Calculated properties

PET-OMat-S (machine-learned potential) predicts that Ti3InB (space group Pm-3m) has an atomic volume of 16 Å³ per atom.

PBEsol predicts that Ta3S (space group Pm-3n) has an atomic volume of 16 Å³ per atom.

EAM (force field) predicts that MgTa2Ti intermetallic (space group P4/mmm, tetragonal) has an atomic volume of 18 Å³ per atom.

r2SCAN+D3(BJ) gives MgCdSnS3 (magnesium cadmium tin sulfide) (space group P3m1, trigonal) (+0.5% biaxial strain in the (11-20) plane) an atomic volume of 21 Å³ per atom.

MACE-MPA-0 (machine-learned potential) gives HfZr3W4N4 (hafnium zirconium tungsten nitride) (space group I4mm, tetragonal) an atomic volume of 14 Å³ per atom.

r2SCAN gives BeCd5Se2Te4 (space group P3m1, trigonal) an atomic volume of 31 Å³ per atom.

HSE06 gives PdFeOTe (space group P4/nmm, tetragonal) (-1% uniaxial strain along [110]) (remark: doubtful: it relaxed to a cell whose proportions differ from the given one's by over 8%) an atomic volume of 17 Å³ per atom.

r2SCAN+D4 gives BaAuO2 (barium gold oxide) (space group C2/m, monoclinic) an atomic volume of 18 Å³ per atom.

Experiment gives RhSn (P213) a volume of 16.90 Å³/atom (diffraction). PBEsol predicts that RhSn intermetallic (space group P63/mmc, hexagonal) has an atomic volume of 19 Å³ per atom.

PET-MAD-S 1.6 (machine-learned potential) gives BaCaF2Br2 (space group P4mm, tetragonal) an atomic volume of 22 Å³ per atom.

OFR2 predicts that Ti2TaAl3 intermetallic (space group Cmmm, orthorhombic) has an atomic volume of 16 Å³ per atom.

r2SCAN predicts that α-rubidium azide has an atomic volume of 19 Å³ per atom.

MACE-MPA-0 (machine-learned potential) predicts that AlPt2Si2 (aluminum platinum silicide) (space group C2/m, monoclinic) has an atomic volume of 16 Å³ per atom.

mBEEF predicts that cadmium tin arsenide (space group P-4m2, tetragonal) has an atomic volume of 29 Å³ per atom.

SevenNet-l3i5 (machine-learned potential) predicts that HfTaF6 (hafnium tantalum fluoride) (space group Fm-3m, cubic) has an atomic volume of 18 Å³ per atom.

PBEsol gives La3In2 intermetallic (space group I4/mmm, tetragonal) an atomic volume of 30 Å³ per atom.

r2SCAN predicts that NbSi (niobium silicide) (space group Pnma, orthorhombic) has an atomic volume of 15 Å³ per atom.

HSE06 gives ordered Mg0.75Cd0.25Ge2 (space group R-3m, rhombohedral) an atomic volume of 21 Å³ per atom.

r2SCAN+SOC gives ZrPtGa (space group P63/mmc) (-0.75% uniaxial strain along [11-20]) an atomic volume of 17 Å³ per atom.

r2SCAN gives Zr2MoAu intermetallic (space group P4/mmm, tetragonal) an atomic volume of 19 Å³ per atom.

r2SCAN+D3(BJ) gives MoVS2Se2 (space group P3m1, trigonal) (at 1 GPa) an atomic volume of 19 Å³ per atom.

PBEsol predicts that Co2PtGa3 intermetallic (space group P4/mmm, tetragonal) has an atomic volume of 13 Å³ per atom.

As measured, CoIn2 (Fddd) has a volume of 18.46 Å³/atom (diffraction). r2SCAN gives CoIn2 (space group P4/mmm) an atomic volume of 19 Å³ per atom.

r2SCAN predicts that Y2CuO2 (space group I4/mmm) has an atomic volume of 18 Å³ per atom.

HSE06 predicts that Ca2Mn2Ge2C (space group C2/m, monoclinic) (remark: doubtful) has an atomic volume of 19 Å³ per atom.

In the lab, GaN (P63mc) shows a volume of 11.52 Å³/atom (diffraction). PET-OMAD-S (machine-learned potential) gives gallium nitride an atomic volume of 11 Å³ per atom.

HSE06 gives ZrTi3C2 (space group Pm) an atomic volume of 14 Å³ per atom.

PET-OMat-S (machine-learned potential) predicts that Ga2AlP3 (space group I-4m2) (+3% biaxial strain in the (001) plane) has an atomic volume of 22 Å³ per atom.

HSE06 gives CaFe2S4 (calcium iron sulfide) (space group I4/m, tetragonal) an atomic volume of 24 Å³ per atom.

MACE-MPA-0 (machine-learned potential) gives FeCo4Ge3 (iron cobalt germanide) (space group P4/mmm, tetragonal) an atomic volume of 12 Å³ per atom.

As measured, CuInSe2 (I-42d) has a volume of 24.30 Å³/atom (293 K, diffraction). PBEsol predicts that copper indium diselenide (space group R3m, rhombohedral) has an atomic volume of 24 Å³ per atom.

LAK gives ZrNbN2 (space group P4/mmm) (remark: doubtful: the pseudopotential, basis or grid may have caused an error) an atomic volume of 12 Å³ per atom.